Calculated properties

Crystal; Space group; System; Functional; Remark; Result; observed
Heusler Ni2MnSb; -; -; PET-OMat-S (machine-learned potential); -; lowest optical phonon at the zone centre (negative if imaginary) 124.4 cm⁻¹; -
aluminum selenide; No. 12; -; HSE06@PBE; -; calculated band gap 1.63 eV; Al2Se3 (wurtzite, P63mc): band gap 3.1 eV (298 K)
AgAu3O2; No. 166; -; LDA (VWN); -; hole mass (harmonic mean over directions) 0.294 m_e; -
MoFe; No. 67; +2% uniaxial strain parallel to [100]; DFT (r2SCAN); -; magnetic moment 1.26 μB per atom; -
CdZn5O6; No. 156; biaxial ε∥ = -1.5%, (0001) plane; DFT-PBE; -; "energy relative to the unstrained cell 3.511 meV/atom; mean in-plane stress, positive in tension -2.844 GPa"; -
GaB3N2P2; No. 160; -; rev-vdW-DF2; -; formation energy -0.43 eV per atom; -
CdZnTe2; P-4m2; -; HSE06@PBE; -; calculated band gap 1.45 eV; -
CoAg2Cu; No. 10; -; optB88-vdW; -; magnetic moment 0.35 μB per atom; -
BaSrZr2O6; P4/mmm; -; DFT-PBEsol; -; "density 5.814 g/cm³; mean distance to the nearest neighbour 2.250 Å"; -
CdMg3O4; No. 6; -; MACE-MPA-0 (machine-learned potential); -; volume 13.2 Å³ per atom; -
RuIr3O8; R-3; -; DFT-PBE; -; elastic constant C44 140.7 GPa; -
CdBeSSe; No. 25; -; HSE06+D3(BJ)-ATM+SOC; -; calculated band gap 2.50 eV; -
Mg2TiSiO6; R3; -1.2% uniaxial strain along [0001]; DFT-PBEsol; doubtful; hole mass (harmonic mean over directions) 2.157 m_e; -
niobium iron antimonide half-Heusler; -; -; DFT-PBEsol; -; bulk modulus 184 GPa; -
cubic gallium arsenide; -; -; DFT-PBEsol; -; bulk modulus 70 GPa; bulk modulus 74.8 GPa (single crystal, 300 K, from single-crystal elastic constants)
Al2ScN3; No. 156; +4.5% uniaxial strain parallel to [1-100]; HSE03; -; calculated smallest direct gap 4.215 eV; -
SnSi4C5; No. 156; (0001) biaxial strain, ε∥ = +1.6%, ε⊥ = 0; GFN1-xTB (tight binding); -; "energy relative to the unstrained cell 9.440 meV/atom; mean in-plane stress, positive in tension 7.809 GPa"; -
Sr2MgIrO6; No. 225; biaxial ε∥ = -1%, (111) plane; DFT-PBE; -; "density of states within about 0.2 eV of the Fermi level 0.675 states/eV per atom; energy relative to the unstrained cell 2.114 meV/atom; mean in-plane stress, positive in tension -2.543 GPa"; -
WMoO6; Amm2; at 6 GPa; DFT-PBE; -; calculated band gap 1.28 eV; -
In5Sb4Bi; No. 8; -; PET-OMat-S (machine-learned potential); -; volume 37.3 Å³ per atom; -
Cd2Mn2SeTe3; No. 156; +1.5% uniaxial strain parallel to [1-100]; DFT-PBE; -; mean transverse strain -0.537 %; -
Sc3CoB2C2; No. 44; -; PET-OMat-S (machine-learned potential); without LO-TO splitting; highest zone-center phonon 1096 cm⁻¹; -
CGeSi10; Cm; -; GFN1-xTB (tight binding); doubtful: so small a gap may close between the k-points; calculated band gap 0.06 eV; -
MnFeNi6; No. 123; biaxial ε∥ = +3.6%, (110) plane; DFT-PBEsol; -; "density of states within about 0.2 eV of the Fermi level 0.764 states/eV per atom; spin polarisation near the Fermi level -40.44 %; largest spin moment on one atom 3.310 μB; energy relative to the unstrained cell 34.91 meV/atom; mean in-plane stress, positive in tension 13.70 GPa"; -
InGaAlAs3; No. 156; -; DFT-PBEsol; -; "density 4.929 g/cm³; mean distance to the nearest neighbour 2.479 Å; lattice constant a 4.102 Å; lattice constant c 10.09 Å; mean distance from the As site to its 4 nearest neighbours 2.517 Å"; -
In4AlNAs4; No. 8; -; SevenNet-l3i5 (machine-learned potential); -; formation energy -0.16 eV per atom; -
HgBe3S2Se2; Pmm2; -; LDA (VWN); -; calculated smallest direct gap 1.349 eV; -
SnSiC2; No. 186; P3m1 chemical order, 50% hetero-pairs; DFT-PBEsol; -; energy relative to the P3m1 order with 25% unlike pairs -10.16 meV/atom; -
HfSnO4; No. 166; -; DFT-PBEsol; -; "density 9.232 g/cm³; mean distance to the nearest neighbour 2.175 Å; lattice constant a 3.523 Å; lattice constant c 18.13 Å; mean distance from the Sn site to its 8 nearest neighbours 2.198 Å"; -
In2Al2NSb3; No. 160; -; DFT (LDA); -; volume 26.0 Å³ per atom; -
dhcp Al; P63/mmc; -; DFT-PBEsol; -; volume 16.3 Å³ per atom; Al (Fm-3m): volume 16.41 Å³/atom (diffraction)
RuIrGe; No. 194; -; PET-MAD-S 1.6 (machine-learned potential); -; formation energy 0.09 eV per atom; -